ordered CdS₀.₆Se₀.₄ (space group R3m) (at 2 GPa) was studied in vdW-DF2, where its directional harmonic mean hole mass ⟨1/mh*⟩⁻¹ equals 0.184 m_e.

Within DFT-PBEsol, CdSn₂SSe₂ (space group P3m1) is found to have a formation enthalpy of -0.45 eV atom⁻¹.

Within DFT-PBE, Sr3Ni8Sn4 (space group P63mc) is found to have a formation enthalpy of -0.31 eV atom⁻¹.

Within optB88-vdW, Li₂ZnSnSe₄ (space group I-4) (under biaxial strain of +2% in the (001) plane) is found to have an average volume per atom of 25.7 Å^3/atom. In the lab, unstrained Li2ZnSnSe4 (Pc) shows a volume of 24.45 Å³/atom (296 K, diffraction).

Within DFT-PBE, B2 nickel monoaluminide (space group Pm-3m) (under uniaxial strain of -2% in the [111] direction) is found to have an average volume per atom of 12.0 Å^3/atom. Experiment gives unstrained NiAl (Pm-3m) a volume of 11.96 Å³/atom (diffraction).

ordered HgS₀.₅Se₀.₅ (space group P3m1) (under biaxial strain of +2.4% in the (0001) plane) was studied in DFT-PBEsol, where its lowest zone-centre optic mode frequency (negative when imaginary) equals 23.27 1/cm.

Within DFT-PBE, ordered CdSe₀.₅S₀.₅ (space group P-4m2) (under biaxial strain of +1.5% in the (001) plane) (remark: without LO-TO splitting) is found to have a maximum zone-center phonon frequency (no LO-TO splitting) of 232 1/cm.

chromium(III) telluride (Cr₂Te₃) (space group R-3) was studied in PBE+D2, where its electronic density of states near the Fermi level (within about 0.2 eV) equals 0.303 states/eV per atom, its DOS spin polarization near EF equals 83.27 % and its largest single-site spin moment (m_max) equals 3.133 μB. Measurements on Cr2Te3 (P-31c) find an ordered moment of 2.78 μB (for Cr, the largest of three Cr sites, by neutron scattering, on a single crystal).

rhombohedral Sb (space group R-3m) (+1.5% uniaxial strain along [11-20]) was studied in PET-MAD-S 1.6 (machine-learned potential), where its total energy per atom referenced to zero strain equals 1.186 meV per atom and its uniaxial stress (tension positive) equals 0.814 GPa.

PbTi2GeO6 (space group P4mm) was studied in DFT-PBEsol (remark: doubtful: the cell is unstable against strain in DFT), where its elastic stiffness coefficient c11 equals 243.7 GPa, its elastic stiffness coefficient c12 equals 47.17 GPa, its elastic stiffness coefficient c13 equals 59.65 GPa, its elastic stiffness coefficient c33 equals 46.45 GPa and its elastic stiffness coefficient c44 equals 23.37 GPa.

fluorite-type silicon dioxide was studied in DFT-PBE, where its formation enthalpy equals -1.51 eV atom⁻¹. Measurements on SiO2 (amorphous) find a formation enthalpy of -903.49 kJ/mol (298.15 K).

Within PBE+D3(BJ), Bi₂Sb₂STe₅ (space group Pm) is found to have a formation enthalpy of -0.19 eV atom⁻¹.

Within DFT (LDA), KLaNb2O6 (space group P4/mmm) is found to have an electronic density of states near the Fermi level (within about 0.2 eV) of 0.271 states/eV per atom.

Within DFT-PBE, GaAl₂NP₂ (space group Imm2) is found to have a calculated min. direct gap of 0.605 eV.

A freestanding sheet of lead monoxide (PbO) (+2% uniaxial strain along the shortest lattice vector) was studied in PBE+D3(BJ), where its VBM depth below vacuum equals 4.80 eV.

Ta₂V₃CN₄ (space group Cm) was studied in PET-MAD-S 1.6 (machine-learned potential), where its lowest zone-centre optic mode frequency (negative when imaginary) equals 146.3 1/cm.

Within DFT-PBE, NbAg (space group P4/nmm) is found to have an electronic density of states near the Fermi level (within about 0.2 eV) of 0.802 states/eV per atom.

Ca2CoSi2O7 (space group P-421m) was studied in PBE+U, where its average volume per atom equals 13.2 Å^3/atom. When it is measured, the volume is 12.89 Å³/atom (297 K, diffraction).

Ba2IrO4 (space group I4/mmm) (+3% uniaxial strain along [100]) was studied in DFT (LDA), where its unit cell dimension c equals 13.01 Å, its mass density equals 8.566 g cm⁻³, its mean nearest-neighbour (NN) spacing equals 2.163 Å, its shortest center-to-vertex distance in the Ir coordination polyhedron equals 1.946 Å, its d_max from Ir to its first coordination shell equals 2.032 Å and its ⟨ε⊥⟩ equals -0.876 %. In experiments on unstrained Ba2IrO4 (K2NiF4-type layered perovskite, tetragonal, I4/mmm), a = 4.03, c = 13.333 Å.

Within DFT-PBEsol, W3Mo2 (space group C2/m) (+0.8% biaxial strain in the (001) plane) is found to have a calculated E_gap of 0.00 eV.

Within DFT-PBEsol, Li₂ScBiS₄ (space group C2/m) (remark: doubtful) is found to have an electron effective mass m* of 0.93 m_e.

Sc₂AlN₃ (space group C2/c) was studied in PET-OMat-S (machine-learned potential), where its average volume per atom equals 10.6 Å^3/atom.

Within DFT-PBE, AgSb₂Au (space group Cmmm) is found to have an electronic density of states near the Fermi level (within about 0.2 eV) of 0.389 states/eV per atom and a Fermi-surface average of vF of 12.17 10⁵ m/s.

chalcopyrite CuGaS2 (space group I-42d) was studied in PBEsol0, where its calculated E_gap equals 2.73 eV. When it is measured, the band gap is 2.4 eV.